Simulation summary

L12 Fe3Ga(111) (space group Pm-3m), 4.2 Å thick film / DFT (PBEsol) / density of states N(E) averaged over approximately EF ± 0.2 eV: 1.209 states/eV per atom / spin polarization near EF: -59.86 % / highest spin magnetic moment among all atomic sites: 2.424 Bohr magnetons
PdCdO3 (space group Cc) / DFT (PBE) (remark: doubtful: it includes the strain energy of another functional's geometry) / heat of formation: -0.37 eV/atom
trigonal Cu2ZrP2(0001) (space group P-3m1), 18.2 Å thick film / RPBE / density of states N(E) averaged over approximately EF ± 0.2 eV: 0.161 states/eV per atom
AlIn4GaN6 (space group Cm) / DFT (PBEsol) / average nearest-neighbor distance around Al (CN = 4): 1.900 Å / average nearest-neighbor distance around In (CN = 4): 2.160 Å
monoclinic NbMnGe4(100) (space group C2/m), 12.6 Å thick film / DFT (PBE) / density of states N(E) averaged over approximately EF ± 0.2 eV: 0.570 states/eV per atom / spin polarization near EF: 4.56 % / highest spin magnetic moment among all atomic sites: 2.164 Bohr magnetons
rhombohedral Y2CoAgSb2(11-20) (space group R3m), 9.1 Å thick film / DFT (PBEsol) / average nearest-neighbor distance: 2.649 Å / distance between the top and bottom atomic planes of the slab: 8.040 Å / shortest interatomic distance: 2.502 Å
tetragonal MnFeNi2 (space group I-4m2) / PET-OMat-S (machine-learned potential) / mean atomic volume: 11.1 A^3/atom
trigonal V2C(10-10) (space group P-3m1), 7.5 Å thick film / DFT (PBE) / work function Φ: 2.75 eV
orthorhombic TiMn2Sn (space group Ama2) / PW91 (remark: doubtful) / density of states N(E) averaged over approximately EF ± 0.2 eV: 0.852 states/eV per atom / spin polarization near EF: -11.08 % / highest spin magnetic moment among all atomic sites: 2.192 Bohr magnetons
LiAgCl2 (space group P4/mmm) / PET-OMAD-S (machine-learned potential) (remark: without LO-TO splitting) / highest-frequency Γ mode without LO–TO splitting: 209 1/cm
rhombohedral HfSiC2(11-20) (space group R3m), 5.0 Å thick film / WC (remark: doubtful: it includes the strain energy of another functional's geometry) / E_surf: 2.08 J/m²
tetragonal ordered Hf0.5Zr0.5O2(110) (space group I4_1/a), 3.6 Å thick film / DFT (PBE) / average nearest-neighbor distance: 1.996 Å / distance between the top and bottom atomic planes of the slab: 1.924 Å / shortest interatomic distance: 1.992 Å
rhombohedral ordered Zn0.5Hg0.5S0.5Te0.5 (space group R3m) / PBE+D4 / theoretical energy gap between occupied and unoccupied states: 0.000 eV
α-SnO (space group P4/nmm) / rev-vdW-DF2 / mean atomic volume: 17.9 A^3/atom; vs experimental value: volume 17.46 Å³/atom (diffraction)
tetragonal Cd2ZnS2Se(100) (space group I-4m2), 6.1 Å thick film / DFT-LDA / ionization potential: 5.81 eV
monoclinic Co2InSb (space group P2_1) / PET-OMat-S (machine-learned potential) / lowest optical phonon frequency at Γ (imaginary shown as negative): 87.09 1/cm
Sb2S3 (space group C2/m), sheet, 2 layers / PBE+D3(BJ) / cleavage energy: 0.32 J/m²
trigonal TiCoSi (space group P31m) / DFT-LDA / density of states N(E) averaged over approximately EF ± 0.4 eV: 0.722 states/eV per atom
monoclinic TaWGe2Si2 (space group C2/m) / MACE-MPA-0 (machine-learned potential) (remark: without LO-TO splitting) / highest-frequency Γ mode without LO–TO splitting: 318 1/cm
tetrataenite (FeNi), (110) surface plane, 8.7 Å thick film / DFT (PBE) / density of states N(E) averaged over approximately EF ± 0.2 eV: 0.849 states/eV per atom / spin polarization near EF: -62.08 % / highest spin magnetic moment among all atomic sites: 2.942 Bohr magnetons
HfTi2Fe (space group P4/mmm), (110) surface, 8.4 Å film / WC (remark: doubtful) / density of states N(E) averaged over approximately EF ± 0.2 eV: 1.014 states/eV per atom
Ga2SbAs (space group P-4m2), neutral Ga vacancy (next to 2 As and 2 Sb), 24-atom cell / DFT (PBEsol) (remark: doubtful: the cell isn't fully relaxed) / theoretical energy gap between occupied and unoccupied states: 0.000 eV
rhombohedral RhCo(11-20) (space group R-3m), 5.3 Å thick film / DFT (PBE) / density of states N(E) averaged over approximately EF ± 0.2 eV: 1.249 states/eV per atom / spin polarization near EF: -48.18 % / highest spin magnetic moment among all atomic sites: 2.112 Bohr magnetons
Bi5SbSeTe8, neutral selenium-on-tellurium antisite defect (site 2 of 8) in a sheet, 30-atom host supercell / DFT (PBEsol) (remark: doubtful: the reference from which the result counts may be unsound) / ionization potential: 5.37 eV